DFT results

r²SCAN predicts that trigonal CaFeIO<sub>6</sub> (P312) has a largest atomic moment of 3.93 μB, a magnetisation of 0.00 T and a lead of parallel spins over the best other order of -6 meV per magnetic atom.
r²SCAN predicts that Li2CuF4 (P2/c) has a largest atomic moment of 0.76 μB, a magnetisation of 0.00 T and a lead of parallel spins over the best other order of -1 meV per magnetic atom.
r2SCAN+U gives monoclinic LiCrF<sub>5</sub> (C2/c) a net moment of 0.00 μB/atom.
HSE gives Si3As2P (P2/m) a calculated band gap of 2.01 eV.
a Pourbaix diagram (r2SCAN+rVV10, with tabulated energies of ions and oxides) gives rhombohedral Bi<sub>2</sub>Se<sub>3</sub> (R-3m) a largest share of its atoms other than O and H that dissolve or leave as gas at pH 7 from −0.7 to 0.7 V of 60 %, a volume of the solids with oxygen that it turns into where it is least stable at pH 7 from −0.7 to 0.7 V, over its own of 0.0 and a largest driving force to decompose in water at pH 7 from −0.7 to 0.7 V of 0.81 eV per atom.
r²SCAN gives Li3Cu3V2O8 (Pm) a volume of 10.9 Å³/atom.
r²SCAN gives cubic MgCo<sub>2</sub> (Fd-3m) a net moment of 1.07 μB/atom.
r2SCAN+rVV10 predicts that CoMnMoO6 (P42nm) has a largest atomic moment of 2.51 μB, a magnetisation of 0.00 T and a lead of parallel spins over the best other order of -73 meV per magnetic atom.